Simulation summary

Task: estimate the DFT-HSE06 result for Sb$_{2}$TeSe$_{2}$ (Pnma, no. 62).
Answer: theoretical direct band gap 0.51 eV, theoretical E$_{g}$ (with SOC) 0.34 eV and theoretical minimum direct band gap with spin-orbit coupling 0.45 eV

Task: estimate the r²SCAN+rVV10 result for C20H12Br5I (P-1).
Answer: theoretical direct band gap 3.37 eV and theoretical E$_{g}$ (with SOC) 3.27 eV

Q: What does r²SCAN+rVV10 give for C$_{3}$H$_{2}$O$_{4}$ (P4$_{1}$2$_{1}$2, no. 92)?
A: The theoretical direct band gap is 4.09 eV.

Q: What does DFT-HSE06 give for zirconium diselenide (ZrSe$_{2}$) (R$\bar{3}$m, no. 166)?
A: The theoretical direct band gap is 1.82 eV, the theoretical E$_{g}$ (with SOC) is 0.71 eV and the theoretical minimum direct band gap with spin-orbit coupling is 1.63 eV.
Measurements on ZrSe2 (P-3m1) find a smallest direct gap of 1.61 eV. Measurements on ZrSe2 (phase not stated) find a band gap of 1.2 eV (single crystal, 298 K, indirect, E perpendicular to c, optical transmission).

Task: estimate the DFT-r2SCAN result for silver fluorosilicate (Ag$_{2}$SiF$_{6}$) (C2/m, no. 12).
Answer: theoretical direct band gap 3.19 eV

Q: What does DFT-HSE06 give for zinc(II) oxide (ZnO) (P6$_{3}$mc, no. 186)?
A: The theoretical direct band gap is 2.44 eV and the theoretical E$_{g}$ (with SOC) is 2.42 eV.
Measurements on ZnO (phase not stated) find a band gap of 3.2 eV (near room temperature). Measurements on ZnO (wurtzite, P63mc) find a band gap of 3.38 eV.

Q: What does DFT-HSE06 give for HgZr(AsO$_{4}$)$_{2}$ (C2/m, no. 12)?
A: The theoretical direct band gap is 4.96 eV, the theoretical E$_{g}$ (with SOC) is 4.71 eV and the theoretical minimum direct band gap with spin-orbit coupling is 4.97 eV.

Q: What does DFT-r2SCAN give for anti-Ruddlesden–Popper Ca$_{4}$As$_{2}$O?
A: The theoretical direct band gap is 1.82 eV.